BaSn (space group Cmcm), (001)-oriented surface, film thickness 11.8 Å / PBE / work function: 2.95 eV
Cd2AsPSe6, neutral V_Cd (site 2 of 2) in a sheet, supercell of 30 atoms / WC (remark: doubtful) / work function: 5.90 eV
InLiO (space group P4/mmm), (110)-oriented surface, film thickness 4.3 Å / PBE / work function: 3.74 eV
RhCo2 (space group P-3m1), (10-10) surface, 4.5 Å film / PBEsol / work function: 4.49 eV
SrLa (space group P-6m2), (11-20)-oriented surface, film thickness 7.7 Å / PBEsol / work function: 2.65 eV
BiSbSeTe2, As_Te (next to 2 Bi and 1 Sb) in a sheet, 1 out of 8 / PBE / work function: 5.23 eV
CoCuSn2 (space group P-3m1), (10-10)-oriented surface, film thickness 3.4 Å / PBEsol / work function: 4.54 eV
HfZrN2Cl2, neutral V_N (next to 3 Hf and 1 Zr) in a sheet, supercell of 24 atoms / PBEsol (remark: doubtful) / work function: 4.50 eV
TiSi (space group Cmmm), (010)-oriented surface, film thickness 16.4 Å / PBE / work function: 3.58 eV
ZnSiCS (space group R3m), nanosheet, 3-layer / LDA (remark: doubtful) / work function: 4.37 eV
NiBi2 (space group C2/m), (001)-oriented surface, film thickness 10.9 Å / PBE / work function: 3.99 eV
rock salt ScBi (space group Fm-3m), (001)-oriented surface, film thickness 5.9 Å / PBEsol / work function: 4.22 eV
TiAgAl2 (space group P4/mmm), (110) surface, 8.1 Å film / PBE / work function: 4.27 eV
In (space group I4/mmm), (001) surface, 13.6 Å film / PBEsol / work function: 4.11 eV; vs experiment: In (I4/mmm): work function = 4.12 eV
RhCo (space group Amm2), (010) surface, 3.7 Å film / PBEsol / work function: 4.92 eV
AuTlSe2 (space group I-4m2), (100) surface, 9.1 Å film / PBEsol (remark: doubtful: the cells may differ in a second way, such as a distortion that only some of them made, so their differences needn't come from the stated change) / work function: 4.62 eV
PtRu2GaAl2 (space group Cmmm), (100) surface, 10.6 Å film / PBE / work function: 4.81 eV
PbS, slab model of the (001) surface, thickness of about 15 Å, with substitution of the outermost Pb by Zn / PBE / work function: 5.37 eV
CoCu (space group P-6m2), (11-20)-oriented surface, film thickness 8.6 Å / PBE / work function: 3.92 eV
GaAlTe2, Si substituting for Ga in a sheet, under -0.8% of biaxial strain in its plane, 1 in 9 / PBEsol (remark: doubtful) / work function: 3.77 eV
IrPd (space group P4/mmm), (110)-oriented surface, film thickness 9.7 Å / PBE / work function: 5.24 eV
Ni3Fe, slab model of the (111) surface, thickness of about 8 Å, with substitution of the outermost Ni by Pt / revPBE / work function: 5.11 eV
IrO2 (space group P4_2/mnm), (100)-oriented surface, film thickness 9.0 Å / optB86b-vdW / work function: 6.47 eV
TaWMoSi6 (space group Fmm2), (100)-oriented surface, film thickness 4.6 Å / r2SCAN / work function: 4.52 eV
CdH2 (space group Fm-3m), (111)-oriented surface, film thickness 11.7 Å / HSE06 (remark: doubtful: the cells may differ in a second way, such as a distortion that only some of them made, so their differences needn't come from the stated change) / work function: 3.77 eV
InVSe4 (space group Pmn21), sheet, 1 layer / vdW-DF-C09 (remark: doubtful) / work function: 5.49 eV
AgAl (space group I41/amd), (001) surface, 12.5 Å film / RPBE / work function: 4.38 eV
α-Fe, (001)-oriented surface, film thickness 4.3 Å / PBE / work function: 3.83 eV; vs experiment: work function = 4.67 eV ((001) face)
FeCoB (space group Fmmm), (110)-oriented surface, film thickness 7.1 Å / LDA / work function: 4.62 eV
TiNiSi2 (space group Pmn2_1), (100)-oriented surface, film thickness 5.7 Å / PBEsol / work function: 4.60 eV
VCr2O6 (space group P42/mnm), (001) surface, 17.1 Å film / PBEsol / work function: 4.52 eV
hexagonal FeTe (space group P63/mmc), (10-10) surface, 3.6 Å film / PBE / work function: 4.51 eV; vs experiment: FeTe (P4/nmm): work function = 4.43 eV (film, 10 layers, (001) face, UPS)